{"formula": "Bi₄Se₃S₃", "sg": "R3m", "xc": "HSE06+D3", "calculated direct gap Eg^dir [eV]": 0.70, "density [g cm⁻³]": 7.45, "signed distance to the hull of all other phases (positive above) [meV/atom]": 16}
{"formula": "ScAsTe", "sg": "Pnma", "xc": "hybrid DFT (HSE06)", "calculated direct gap Eg^dir [eV]": 0.58}
{"formula": "SrGa₂P₂", "sg": "R3̄m", "xc": "hybrid DFT (HSE06)", "calculated direct gap Eg^dir [eV]": 1.03}
{"formula": "quartz-type aluminum orthoarsenate", "xc": "hybrid DFT (HSE06)", "calculated direct gap Eg^dir [eV]": 6.40}
{"formula": "BaReN₃", "sg": "C2/c", "xc": "hybrid DFT (HSE06)", "calculated direct gap Eg^dir [eV]": 2.92}
{"formula": "PtVO₄", "sg": "I4₁md", "xc": "hybrid DFT (HSE06)", "calculated direct gap Eg^dir [eV]": 2.36, "bandgap calculated with spin–orbit coupling (SOC) [eV]": 2.06}
{"formula": "wurtzite gallium monophosphide", "sg": "P6₃mc", "xc": "hybrid DFT (HSE06)", "calculated direct gap Eg^dir [eV]": 2.17, "bandgap calculated with spin–orbit coupling (SOC) [eV]": 2.13, "experiment": "GaP (P63mc): band gap = 2.19 eV (nanostructure, film, 10 K, photoluminescence excitation); GaP (wurtzite, P63mc): band gap = 2.13 eV (nanostructure, 4 K)"}
{"formula": "Na₄IrO₄", "sg": "I4/m", "xc": "hybrid DFT (HSE06)", "calculated direct gap Eg^dir [eV]": 2.42, "bandgap calculated with spin–orbit coupling (SOC) [eV]": 2.28}
{"formula": "BaSrZnP2", "sg": "Cmc21", "xc": "r2SCAN+rVV10", "calculated direct gap Eg^dir [eV]": 1.10}
{"formula": "Cd₄TeSe₃", "sg": "Pmm2", "xc": "B3LYP", "calculated direct gap Eg^dir [eV]": 1.31, "bandgap calculated with spin–orbit coupling (SOC) [eV]": 1.15, "density [g cm⁻³]": 5.29, "signed distance to the hull of all other phases (positive above) [meV/atom]": 10}
{"formula": "pyrochlore calcium pyroantimonate", "xc": "hybrid DFT (HSE06)", "calculated direct gap Eg^dir [eV]": 1.44}
{"formula": "chalcopyrite zinc silicon diarsenide", "sg": "I4̄2d", "xc": "hybrid DFT (HSE06)", "calculated direct gap Eg^dir [eV]": 1.77, "bandgap calculated with spin–orbit coupling (SOC) [eV]": 1.70, "experiment": "smallest direct gap = 2.13 eV (chalcopyrite, 298 K), band gap = 1.7 eV (chalcopyrite, 298 K)"}
{"formula": "Tl₂PdF₆", "sg": "Fm3̄m", "xc": "hybrid DFT (HSE06)", "calculated direct gap Eg^dir [eV]": 2.80}
{"formula": "Cs₂Zr(BO₃)₂", "sg": "R3̄m", "xc": "hybrid DFT (HSE06)", "calculated direct gap Eg^dir [eV]": 5.17}
{"formula": "TlTbCl₄", "sg": "C2/c", "xc": "hybrid DFT (HSE06)", "remark": "4f levels left out", "calculated direct gap Eg^dir [eV]": 5.61, "bandgap calculated with spin–orbit coupling (SOC) [eV]": 5.40}
{"formula": "MgHg₂Te₃", "sg": "Cc", "xc": "hybrid DFT (HSE06)", "calculated direct gap Eg^dir [eV]": 1.05, "bandgap calculated with spin–orbit coupling (SOC) [eV]": 0.76}